DFT results

PET-MAD-S 1.6 (machine-learned potential) run on rutile SnO2 (space group P42/mnm), -2.4% (110) biaxial strain finished: average volume per atom = 11.6 Å3/atom; vs expt.: unstrained SnO2 (P42/mnm): volume = 11.97 Å³/atom (diffraction)
DFT (LDA) run on KNaSe (space group P4/nmm) finished: G_VRH = 11.06 GPa, isotropic Young's modulus in the Voigt–Reuss–Hill (VRH) scheme = 28.80 GPa, C11 = 38.39 GPa, C12 = 18.03 GPa, C13 = 15.59 GPa